First-principles data

DFT (PBEsol) run on fluorite TiO2 (Fm-3m) finished: formation energy = -2.91 eV/atom [measured: TiO2 (P42/mnm): formation enthalpy -943.9 kJ/mol (298 K, CODATA review of thermochemical data)]
r2SCAN meta-GGA run on Co2 Cu2 Ni1 Pt1 (P4/mmm) finished: volume = 11.9 Å³/atom
DFT (PBEsol) run on Pt2CuAl (Cmmm) finished: volume = 13.7 Å³/atom
DFT (PBEsol) run on ordered Mg0.2Zn0.8Se0.4Te0.6 (I-4m2), +2.4% axial strain in the [001] direction finished: computed smallest direct gap = 1.056 eV
SevenNet-l3i5 (machine-learned potential) run on cubic KTaO3, -2.4% axial strain in the [001] direction finished: energy relative to the unstrained cell = 9.801 meV/atom, uniaxial stress, positive in tension = -10.27 GPa
HSE06 hybrid DFT run on Hf5 W1 (P4/mmm) finished: formation energy = 0.20 eV/atom
DFT (PBEsol) run on AlNbO4 (Cmmm) finished: electron effective mass = 0.84 m_e
MS-PBEl run on Cu1 Hf3 Ni2 (P4/mmm) finished: formation energy = -0.32 eV/atom